Simulation summary

Ga5P4As (space group No. 160), -0.8% uniaxial strain along [1-100]
functional: SevenNet-l3i5 (machine-learned potential)
average volume per atom: 21.3 A^3/atom

AlB3N4 (space group Pmm2)
functional: PET-OMAD-S+D3(BJ) (machine-learned potential)
average volume per atom: 9.6 A^3/atom

Ga2In2SeTe3 (space group No. 42), +1.2% biaxial strain in the (001) plane
functional: GGA-PBEsol
average volume per atom: 27.9 A^3/atom

MnS (space group R-3m), -2.25% biaxial strain in the (0001) plane
functional: GGA-PBE
average volume per atom: 16.4 A^3/atom
measured: unstrained MnS (F-43m): volume = 21.95 Å³/atom (diffraction)

GaIn5PAs5 (space group No. 156)
functional: GGA-PBEsol
average volume per atom: 26.9 A^3/atom

AlYLa2O6 (space group No. 156)
functional: SCAN
average volume per atom: 13.9 A^3/atom

Ba6SiGeO10 (space group No. 121), -0.5% biaxial strain in the (110) plane
functional: rigid-ion Morse (force field)
average volume per atom: 17.2 A^3/atom

Si5GeSb8 (space group Pm)
functional: PET-OMat-S (machine-learned potential)
average volume per atom: 33.1 A^3/atom

GaInPAs (space group No. 156), -0.8% biaxial strain in the (0001) plane
functional: GFN1-xTB (tight binding)
average volume per atom: 24.1 A^3/atom

TiZrS2Se2 (space group No. 156)
functional: optB88-vdW
average volume per atom: 22.8 A^3/atom

Cd4Te3Se (space group No. 215), +1.5% biaxial strain in the (111) plane
functional: LDA
average volume per atom: 32.1 A^3/atom

SnSi4C3Ge2 (space group No. 160)
functional: GFN1-xTB (tight binding)
average volume per atom: 15.9 A^3/atom

NiPt2Ge2 (space group No. 38), at 2.5 GPa
functional: PET-OMAD-S (machine-learned potential)
average volume per atom: 14.7 A^3/atom

Hg5S3SeTe (space group No. 44)
functional: r²SCAN
average volume per atom: 28.6 A^3/atom

thallium(I) hexafluorosilicate (Tl2SiF6) (space group No. 225)
functional: rev-vdW-DF2
average volume per atom: 17.2 A^3/atom

Fe16Hf6Si7 (space group No. 225)
functional: GGA-PBE
average volume per atom: 12.7 A^3/atom